Calculated properties

Calculations on Bi7Nd12Na15O36 (P1, #1) with HSE06 hybrid DFT (remark: 4f levels left out) yield a theoretical E_gap of 2.70 eV.
With HSE06 hybrid DFT, we obtain for Nb2MnS4 (P-3m1, #164) a theoretical E_gap of 0.00 eV.
With r2SCAN meta-GGA, we obtain for Mo2VS4 (C2/m, #12) a theoretical E_gap of 0.09 eV.
With G0W0 with spin-orbit coupling, we obtain for lead difluoride (I4_1/amd, #141) a theoretical E_gap of 6.25 eV. Experimentally, PbF2 (Fm-3m) has a band gap of 5.84 eV (298 K, reflectance).
With DD-r2SCANH with spin-orbit coupling, we obtain for PaInO4 (Pbcn, #60) a theoretical E_gap of 5.35 eV.
Calculations on Pd2SnRuTe6 (P21/c) with r2SCAN+rVV10 yield a theoretical E_gap of 0.00 eV.
Calculations on ScSbN (Cmce) with r2SCAN+rVV10 yield a theoretical E_gap of 0.00 eV.
Calculations on IrBiYSe5 (P2_1/m, #11) with r2SCAN+rVV10 yield a theoretical E_gap of 0.00 eV.
Calculations on cobalt monosilicide (C2/m, #12) with r2SCAN meta-GGA yield a theoretical E_gap of 0.00 eV.
Calculations on Cr3S4 (Fd-3m, #227) with r2SCAN meta-GGA yield a theoretical E_gap of 0.00 eV.
Calculations on AgLaSb2O5 (P2_1, #4) with r2SCAN+rVV10 yield a theoretical E_gap of 0.00 eV.
With GW (G₀W₀@r2SCAN), we obtain for phosphorus(V) oxide (I-4, #82) a theoretical E_gap of 9.43 eV. Experimentally, P2O5 (amorphous) has an optical gap of 8.6 eV (UV absorption edge).
Calculations on Mn4SiO10 (P-421m) with r2SCAN meta-GGA yield a theoretical E_gap of 0.69 eV.
With r2SCAN meta-GGA, we obtain for TaTiK2S4 (P6_3/mmc, #194) a theoretical E_gap of 0.00 eV.
Calculations on NiCuCaTe3 (P2_1/m, #11) with r2SCAN meta-GGA yield a theoretical E_gap of 0.00 eV.
Calculations on GaZn2SbN4 (I-4, #82) with HSE06 hybrid DFT yield a theoretical E_gap of 1.81 eV.
With HSE06 hybrid DFT, we obtain for Re2BrCl7 (P2_1/c, #14) a theoretical E_gap of 2.44 eV.
With HSE06 hybrid DFT, we obtain for Cu2SiO4 (I-42m, #121) a theoretical E_gap of 3.51 eV.
Calculations on Ti3AlTbCa3O12 (Ia-3, #206) with B3LYP (remark: 4f levels left out) yield a theoretical E_gap of 5.96 eV.
With r2SCAN+rVV10, we obtain for Rh4SiSe7 (R3, #146) (no spin) a theoretical E_gap of 0.00 eV.
With r2SCAN+rVV10, we obtain for Ti8K7Te16 (R-3m, #166) a theoretical E_gap of 0.00 eV.
With r2SCAN+rVV10, we obtain for CoY2Se2F4 (Pm, #6) a theoretical E_gap of 0.76 eV.
Calculations on ZrPb3O5 (P2_1/c, #14) with r2SCAN+rVV10 yield a theoretical E_gap of 1.76 eV.
Calculations on Bi4Mg5Ba (P-3m1, #164) with r2SCAN+rVV10 (remark: without spin-orbit coupling) yield a theoretical E_gap of 0.55 eV.